We ran r²SCAN on BeHgMnTe3 [Imm2] (remark: not the ground state) and found that its volume per atom is 29.7 Å3/atom.
We ran r²SCAN on Ga4PSb3 [Cmmm, no. 65] and found that its theoretical density is 6.387 g/cc, its mean nearest-neighbour (NN) spacing is 2.704 Å, its cell length a is 8.051 Å, its lattice parameter b is 11.23 Å, its unit-cell parameter c is 3.883 Å and its avg. NN distance at the Ga site (6 neighbors) is 2.806 Å.
When Co4YLa3 [Imm2, no. 44] is calculated with r²SCAN, the net magnetic moment μ is 0.28 μB per atom.
When SrP [Immm, no. 71] is calculated with vdW-DF3-opt2, the volume per atom is 29.5 Å3/atom. As measured, SrP (P-62m) has a volume of 28.14 Å³/atom (diffraction).
When cubic perovskite FeBaO3 ((111) in-plane biaxial strain of -1.2%) is calculated with r²SCAN, the net magnetic moment μ is 0.80 μB per atom. In experiments on unstrained FeBaO3 (cubic perovskite, Pm-3m), the saturation moment per atom is 0.7 μB (powder, in a saturating field, magnetisation).
When GaIn3SbAs3 [Amm2, no. 38] is calculated with LDA, the lowest optical phonon frequency at Γ (imaginary shown as negative) is 41.06 cm-1.
We ran PBEsol on InPtHfLi [F-43m, no. 216] and found that its static relative permittivity is 24.1.
We ran LDA on InSc2Mg [Fm-3m, no. 225] and found that its near-Fermi-level density of states (DOS, window half-width ≈ 0.2 eV) is 0.843 states/eV per atom and its avg. Fermi velocity vF is 2.277 10⁵ m/s.
We ran PBEsol on AuRbO2 [C2/m, no. 12] and found that its me* is 0.86 mₑ.
We ran r²SCAN on SnNBr [P4/nmm, no. 129] and found that its volume per atom is 21.1 Å3/atom.
We ran HSE06+D3(BJ) on Pt2HfSe6 [R-3, no. 148] and found that its formation energy per atom is -0.74 eV/atom.
We ran HISS on SnGe4C7 [P3m1, no. 156] and found that its near-Fermi-level density of states (DOS, window half-width ≈ 0.4 eV) is 0.126 states/eV per atom.
When AlB3N3Sb [R3m, no. 160] is calculated with MS-PBEl, the near-Fermi-level density of states (DOS, window half-width ≈ 0.2 eV) is 0.137 states/eV per atom.
We ran HSE06 on Ni2B [I4/mcm, no. 140] (-2.4% [001] uniaxial strain) and found that its near-Fermi-level density of states (DOS, window half-width ≈ 0.2 eV) is 0.393 states/eV per atom, its E_strained − E_unstrained is 4.631 meV/atom and its axial stress under uniaxial loading (tensile positive) is -6.797 GPa.
We ran r²SCAN on RuNi3Mn2Sc2 [Fmmm, no. 69] and found that its lowest optical phonon frequency at Γ (imaginary shown as negative) is 83.01 cm-1.
When NbTa2SiC4 [P3m1, no. 156] is calculated with HSE06, the C33 is 391.1 GPa, the C44 is 61.26 GPa, the Poisson's ratio νH in the Hill approximation is 0.328, the longitudinal wave velocity of the polycrystalline aggregate is 6.295 km/s, the polycrystalline shear wave velocity is 3.187 km/s and the ΘD (elastic) is 451.6 K.
We ran MACE-MPA-0 (machine-learned potential) on Ga2MgAs2O7 [R32, no. 155] and found that its formation energy per atom is -1.80 eV/atom.
We ran LDA on SnSc2Se [R-3m, no. 166] (keeping the Sc2GeSe lattice) and found that its lowest optical phonon frequency at Γ (imaginary shown as negative) is 161.5 cm-1.
We ran HSE06 on Ir2Nb3Ti3 [Pmm2, no. 25] and found that its near-Fermi-level density of states (DOS, window half-width ≈ 0.2 eV) is 0.639 states/eV per atom.
We ran r²SCAN on WZn3N4 [I-42m, no. 121] ((100) in-plane biaxial strain of -1%) and found that its volume per atom is 12.1 Å3/atom.
We ran WC on Nb3TaBC3 [Cm, no. 8] and found that its near-Fermi-level density of states (DOS, window half-width ≈ 0.4 eV) is 0.353 states/eV per atom.
We ran HSEsol on NiCu3Ru4P4 [P-43m, no. 215] and found that its volume per atom is 12.8 Å3/atom.
We ran PET-OMat-S (machine-learned potential) on SrCaSc4O8 [F-43m] (+2.25% biaxial strain in the (110) plane, other dimensions held) (remark: without LO-TO splitting) and found that its highest-frequency Γ mode without LO–TO splitting is 587 cm-1.
We ran PBEsol on IrCuK2H6 [P-3m1, no. 164] and found that its Hill-averaged shear modulus GH is 12.88 GPa, its aggregate Young's modulus Y (VRH) is 33.39 GPa, its C11 is 41.86 GPa, its C12 is 13.16 GPa and its C13 is 0.31 GPa.